Computed values

Within PBE, Sr2OI2 (Cmmm) (remark: doubtful) is found to have a mh* (harmonic average over directions) of 0.569 m_0. In2Al2AsSb3 (Imm2) (at 1 GPa) was studied in PBEsol, where its average DOS within approximately ±0.2 eV of the Fermi level equals 0.497 states/eV per atom. cubic K3Bi (Fm-3m) (+1% uniaxial strain along [110]) was studied in r2SCAN, where its atomic volume equals 40.0 Å³ per atom. In the lab, unstrained K3Bi (P63/mmc) shows a volume of 45.17 Å³/atom (diffraction). A free-standing 2D crystal of molybdenum disulphide was studied in PET-OMat-S (machine-learned potential), where its average in-plane Young's modulus of the sheet equals 115.9 N/m. L12 LaTl3 (Pm-3m) was studied in PBEsol, where its average DOS within approximately ±0.2 eV of the Fermi level equals 0.534 states/eV per atom, its average electron speed at the Fermi level equals 6.340 10⁵ m/s, its polycrystalline shear modulus in the Voigt-Reuss-Hill approximation equals 24.52 GPa, its Young's modulus (Voigt–Reuss–Hill average) equals 63.96 GPa, its C11 equals 80.18 GPa and its C12 equals 41.55 GPa. GeSi9C2 (P3m1) ((0001) in-plane biaxial strain of +1.5%) was studied in PBE, where its average DOS within approximately ±0.4 eV of the Fermi level equals 0.080 states/eV per atom, its strain energy Es equals 4.286 meV atom⁻¹ and its mean in-plane normal stress in the tension-positive convention equals 2.715 GPa. Al4PAs3 (Pmm2) (under biaxial strain of -2.4% in the (001) plane, other dimensions fixed) was studied in SevenNet-l3i5 (machine-learned potential), where its strain energy Es equals 13.98 meV atom⁻¹ and its mean in-plane normal stress in the tension-positive convention equals -4.373 GPa. Hf2GeO6 (P-3m1) was studied in PBEsol, where its formation energy per atom equals -2.67 eV/atom. NaYAsBr (R3m) (at 6 gigapascals) was studied in r2SCAN, where its atomic volume equals 23.6 Å³ per atom. Nb5C6 (P6_3/mcm) was studied in MACE-MPA-0 (machine-learned potential), where its polycrystalline shear modulus in the Voigt-Reuss-Hill approximation equals 112.4 GPa, its Young's modulus (Voigt–Reuss–Hill average) equals 294.5 GPa, its C11 equals 406.8 GPa, its C12 equals 185.1 GPa, its C13 equals 185.6 GPa and its C33 equals 402.1 GPa. PtTiN2 (R-3m) was studied in PBE, where its lowest zone-center optical phonon frequency (negative if imaginary) equals -349.8 cm⁻¹. Sr6N2BiP (Fm-3m) was studied in PBE, where its C44 equals 35.67 GPa, its Poisson's ratio (Voigt–Reuss–Hill average) equals 0.175, its polycrystalline longitudinal sound velocity equals 4.519 km/s, its isotropic aggregate VS equals 2.837 km/s and its elastic Debye temperature θD equals 307.4 K.